DFT results

At the DFT-r2SCAN level, NdMg3 [Fm-3m] shows a bulk modulus of 41 GPa.
At the DFT-r2SCAN level, La2U3O12 [P-3m1] shows a bulk modulus of 170 GPa.
At the DFT-PBE level, CuLi4B4 [P-3m1, #164] shows a bulk modulus of 45 GPa.
According to DFT-r2SCAN, CmHf2Ta2C5 [C2/m, #12] has a bulk modulus of 242 GPa.
At the DFT-r2SCAN level, Al3Pd2NiHf3 [P-62m, #189] shows a bulk modulus of 156 GPa.
According to DFT-r2SCAN, W3AlN6 [C2/m, #12] has a bulk modulus of 324 GPa.
At the DFT-r2SCAN level, In2HgS4 [Fd-3m, #227] shows a bulk modulus of 72 GPa.
According to DFT-r2SCAN, NiLi4N2 [Immm, #71] has a bulk modulus of 52 GPa.
According to DFT-PBE, Cu3Au-type Pt3Ti has a bulk modulus of 236 GPa.
According to r2SCAN+rVV10, BiTlTe2 [P6_3/mmc, #194] has a bulk modulus of 35 GPa.
At the DFT-r2SCAN level, double perovskite WCuSr2O6 shows a bulk modulus of 141 GPa.
At the r2SCAN+rVV10 level, Eu4As2O [I4/mmm, #139] shows a bulk modulus of 59 GPa.
At the DFT-PBE level, LaPt2B [P6222] shows a bulk modulus of 129 GPa.
At the r2SCAN+rVV10 level, NbKrBr5 [P-1, #2] shows a bulk modulus of 10 GPa.
At the DFT-r2SCAN level, Zn5PtPd3Rh [R3m, #160] shows a bulk modulus of 176 GPa.
At the DFT-r2SCAN level, Hf2Si2SeS [P4/nmm, #129] shows a bulk modulus of 110 GPa.
According to DFT-r2SCAN, TiZrTe4 [P2/m, #10] has a bulk modulus of 20 GPa.
At the DFT-r2SCAN level, TcP [Pnma] shows a bulk modulus of 235 GPa.
At the DFT-PBE level, Mg2FeH6 [Fm-3m] shows a bulk modulus of 79 GPa. Experiment gives it a bulk modulus of 75.4 GPa (powder, high-pressure synchrotron X-ray diffraction).
At the DFT-r2SCAN level, W3TaO8 [P3m1, #156] shows a bulk modulus of 236 GPa.
According to r2SCAN+rVV10, Bi3PbMg2Rb3 [Pmmn, #59] has a bulk modulus of 21 GPa.
At the r2SCAN+rVV10 level, CuCsCl3 [Pm-3m, #221] shows a bulk modulus of 47 GPa. Measurements on CuCsCl3 (distorted hexagonal perovskite, P6522) find a bulk modulus of 17 GPa (300 K, synchrotron powder XRD in diamond anvil cell).
According to DFT-r2SCAN, TaNiIr [Imm2] has a bulk modulus of 269 GPa.
At the DFT-r2SCAN level, AlB2-type WB2 shows a bulk modulus of 336 GPa. Measurements on WB2 (P63/mmc) find a bulk modulus of 349 GPa (powder, ultrasonic).